compound	symmetry	system	method	remark	result	experimental value
rhombohedral KIrS2	R3m, No. 160	+1.5% [0001] uniaxial strain	r2SCAN	-	lowest optical phonon at the zone centre (negative if imaginary) 102.1 cm⁻¹	-
Mg3HfTi2Ir3Al3	Imm2	-	r2SCAN	-	volume 15.5 Å³ per atom	-
CaCu3Si	I4mm	-	PET-OMat-S (machine-learned potential)	-	volume 16.6 Å³ per atom	-
PbS	P21/m	at 3 GPa	PBEsol	doubtful	static dielectric constant 33.0	PbS (phase not stated) at ambient pressure: static permittivity 175 (298 K, from measured phonon frequencies via Lyddane-Sachs-Teller relation)
CsNaMg2AsP	Imm2	-	MS2	doubtful: it includes the strain energy of another functional's geometry	formation energy -0.67 eV per atom	-
ferroelectric lithium niobate	-	-	HSE06	-	computed band gap 5.03 eV	band gap 3.97 eV (optical absorption edge)
orthorhombic TiFeMo	Imma, No. 74	-	HSE06	-	formation energy 0.41 eV per atom	-
HfTiRu2	Fm-3m	+2.4% biaxial strain in the (001) plane	HSE06	-	computed band gap 0.00 eV	-